Simulation summary

With rVV10, we obtain for triclinic I8Br3Cl (P1) an atomic volume of 40.3 Å³/atom.
With r²SCAN, we obtain for Hf4RhZn (P4/mmm) (+1% biaxial strain in the (001) plane) an atomic volume of 19.2 Å³/atom.
With PET-OMat-S (machine-learned potential), we obtain for cubic Ru7Co (Fm-3m) an atomic volume of 13.4 Å³/atom.
With GGA-PBEsol, we obtain for monoclinic SnHgAg2TeSe3 (Cm) an atomic volume of 28.6 Å³/atom.
Calculations on rhombohedral GaBa (R-3m) (uniaxially strained by +3% along [11-20]) with LDA yield an atomic volume of 36.6 Å³/atom.
With PBEsol+D3, we obtain for CrB-type CaSi (Cmcm) (-1% uniaxial strain along [100]) an atomic volume of 22.5 Å³/atom. Measurements on unstrained CaSi (Cmcm) find a volume of 24.22 Å³/atom (diffraction).
With HSE06, we obtain for tetragonal Al2Ag2La (I4/mmm) (external pressure of 6 GPa) an atomic volume of 20.2 Å³/atom.
With LDA, we obtain for ZrTiNi2Ge4 (P4mm) (at 15 GPa) an atomic volume of 13.3 Å³/atom.
With PET-OMat-S (machine-learned potential), we obtain for trigonal Al2CuPt3Y2 (P3m1) an atomic volume of 18.7 Å³/atom.
Calculations on orthorhombic W3S8O (Cmmm) with PET-MAD-S 1.6 (machine-learned potential) yield an atomic volume of 25.8 Å³/atom.
Calculations on SrCaAlNbO6 (F-43m) with B1WC yield an atomic volume of 11.3 Å³/atom.
With r²SCAN, we obtain for V2Rh3 (Immm) an atomic volume of 13.5 Å³/atom.